{"compound": "disilicon dinitride oxide", "space_group": "Cmc21", "method": "PBE+D3", "computed band gap [eV]": 5.04}
{"compound": "ordered Ge0.75Si0.25O2", "space_group": "P2/m", "method": "DFT-HSE06", "computed band gap [eV]": 4.08}
{"compound": "ordered Sb2Se1.5Te1.5", "space_group": "Cm", "method": "DFT-PBEsol", "computed band gap [eV]": 0.00, "observed": "Sb2Se1.5Te1.5 (alloy): optical gap = 0.09 eV (optical properties)"}
{"compound": "TiNb2CN2", "space_group": "P-3m1", "method": "DFT (LDA)", "computed band gap [eV]": 0.00}
{"compound": "Y2Sc3N5", "space_group": "C2/m", "system": "(100) slab, film thickness 9.5 Å", "method": "DFT (LDA)", "remark": "doubtful: so small a gap may close between the k-points", "computed band gap [eV]": 0.09}
{"compound": "alpha′-Ag3In", "space_group": "Pm-3m", "method": "r2SCAN+D4", "computed band gap [eV]": 0.00}
{"compound": "WPb2", "space_group": "P6222", "system": "(0001) surface, 10.2 Å film", "method": "DFT-PBE", "computed band gap [eV]": 0.00}
{"compound": "TaNO", "space_group": "C2/m", "method": "HSE06@PBE", "computed band gap [eV]": 3.58, "observed": "optical gap = 2.15 eV (roughly, at an unstated temperature)"}
{"compound": "WSeS", "space_group": "P-3m1", "system": "sheet, 2 layers", "method": "HSE06@PBE", "computed band gap [eV]": 1.84, "observed": "WSeS (P3m1): optical gap = 1.84 eV (film, 1 layer, photoluminescence band centre)"}
{"compound": "alpha-germanium monotelluride", "system": "(11-20) slab, film thickness 16.6 Å", "method": "HSEsol", "computed band gap [eV]": 0.92, "observed": "bulk GeTe (R3m): optical gap = 0.8 eV (crystalline, approximate absorption edge, probably Burstein-shifted above the true gap)"}
{"compound": "MgCdZnS2O", "space_group": "Cmc21", "method": "DFT-r2SCAN", "computed band gap [eV]": 1.64}
{"compound": "ZrSnSe4", "space_group": "P2/m", "system": "2D sheet, thickness of 3 layers", "method": "DFT (LDA)", "computed band gap [eV]": 0.00}
{"compound": "Hg", "space_group": "P63/mmc", "method": "DFT-PBE", "computed band gap [eV]": 0.00, "observed": "Hg (solid): band gap = 0 eV (a metal, no gap)"}
{"compound": "ordered SnS1.5Se0.5", "space_group": "Pm", "system": "2D sheet, thickness of 2 layers", "method": "PBE+D3(BJ)", "computed band gap [eV]": 0.99}
{"compound": "Cd6Mg5HgS6Te6", "space_group": "P31m", "method": "DFT-HSE06", "computed band gap [eV]": 1.28}
{"compound": "In5N2P3", "space_group": "R3m", "system": "(11-20) slab, film thickness 3.9 Å", "method": "DFT-r2SCAN", "computed band gap [eV]": 1.83}